CrGeO4 (space group P-42_1m, tetragonal), on the lattice of MoGeO4; TASK; net spin moment: 0.33 μB per atom
Bi2O2Te (bismuth oxytelluride) (space group I4/mmm, tetragonal), +0.8% biaxial strain in the (100) plane; DFT (PBEsol); V/N: 20.1 Å^3/atom
TiZr2C2 (space group Immm); SevenNet-0 (machine-learned potential); E_f: -0.68 eV per atom
Hf2TaVS8 (space group P3m1, trigonal), on the lattice of Hf2TaZrS8; r2SCAN+rVV10 (remark: doubtful); N(E) within ~0.4 eV of E_F: 0.350 states/eV per atom
La2Ni4CuSi3 (space group P-4m2, tetragonal), -0.5% biaxial strain in the (110) plane; DFT (PBEsol); computed band gap: 0.00 eV
Nb4MoSi3C8 (space group P3m1); HSE06 hybrid DFT (remark: doubtful: it includes the strain energy of another functional's geometry); E_f: 0.14 eV per atom
famatinite Cu3SbS4; DFT (PBEsol); V/N: 19.0 Å^3/atom; vs experimental value: volume 19.49 Å³/atom (diffraction)
CsAuZnSe2 (space group Cmme, orthorhombic); r2SCAN meta-GGA; E_f: -0.89 eV per atom
Sc4BSb2 (space group I4/mmm, tetragonal); SCAN+rVV10; V/N: 21.7 Å^3/atom
CeN (cerium(III) nitride) (space group Fm-3m, cubic), +1% biaxial strain in the (111) plane; DFT (PBEsol); N(E) within ~0.2 eV of E_F: 1.262 states/eV per atom; average v_F: 2.274 10⁵ m/s; strain-induced change in total energy: 2.424 meV per atom; half-trace of the in-plane stress tensor (compression negative): 2.648 GPa
Hf2ZrSnSe8 (space group C2/m); vdW-DF-cx; V/N: 25.9 Å^3/atom
NaRhBr6 (space group R-3); SevenNet-l3i5 (machine-learned potential) (remark: without LO-TO splitting); highest phonon wavenumber at q = 0 (without LO–TO splitting): 190 cm-1
NaLiSc2S4 (space group P3m1, trigonal); HSE06 hybrid DFT; computed band gap: 2.52 eV
Cu2ZnSnS4 (space group Pm); HSE06 hybrid DFT (remark: doubtful: it includes the strain energy of another functional's geometry); ΔE vs. Pmn21 order: 51.76 meV per atom
Ti3NbAl8 (space group Cm), -1% uniaxial strain along [010]; BEEF-vdW; computed band gap: 0.00 eV
tetragonal BaCoS2; WC; net spin moment: 0.44 μB per atom
Zn2GeSiAs4 (space group I-42m); r2SCAN meta-GGA (remark: doubtful: the gap is so narrow that the bands may be crossed or inverted); computed band gap: 0.05 eV
LaCuZnGe2 (space group I-4m2), on the lattice of SrCuZnGe2; HSE12; N(E) within ~0.2 eV of E_F: 0.278 states/eV per atom
TiVS3Se (space group Pm); HSE06 hybrid DFT; net spin moment: 0.20 μB per atom
ZrIrSi (space group Pnma), on the lattice of NbIrSi; MS1; N(E) within ~0.4 eV of E_F: 0.489 states/eV per atom
CaSc2Te4 (space group I422); MS-B86bl; E_f: -1.14 eV per atom
C10H4F2O2S (space group Pnma, orthorhombic), at 1.5 GPa; r2SCAN+rVV10; computed band gap: 3.23 eV
CoPt6In (space group P4/mmm, tetragonal); r2SCAN meta-GGA (remark: not the ground state); E_f: -0.27 eV per atom
Sr2MoAgO6 (space group C2/m), on the lattice of Ba2MoAgO6; r2SCAN meta-GGA; computed band gap: 0.00 eV
Lu3Sb2Te (space group P6_3/mmc, hexagonal); DFT (PBEsol); N(E) within ~0.4 eV of E_F: 0.311 states/eV per atom
Hf2MoTiO8 (space group C222); optPBE-vdW; net spin moment: 0.15 μB per atom
Sr4Se3 (space group R-3m, rhombohedral), on the lattice of Ca4Se3; rev-vdW-DF2; N(E) within ~0.2 eV of E_F: 0.308 states/eV per atom
Ru3Co2Ag5 (space group R-3m, rhombohedral); BEEF-vdW (remark: doubtful: it includes the strain energy of another functional's geometry); E_f: 0.81 eV per atom
L10 PtFe (space group P4/mmm); DFT-LDA (remark: not the ground state); N(E) within ~0.4 eV of E_F: 1.189 states/eV per atom; largest local spin magnetic moment μ_spin: 2.663 μB; vs experimental value: ordered moment 2.8 μB (for Fe, by neutron diffraction, on a bulk sample)
Mg4SSe2Te (space group C222, orthorhombic), +1.6% uniaxial strain along [001], other dimensions held; HSE06 hybrid DFT; computed band gap: 3.15 eV
NaCuCdS2 (space group P3m1, trigonal), at 3 GPa; PET-MAD-S 1.6 (machine-learned potential); V/N: 18.8 Å^3/atom
Ac2O3 (space group P-3m1); PET-OMat-S (machine-learned potential); V/N: 18.5 Å^3/atom; vs experimental value: volume 18.16 Å³/atom (diffraction)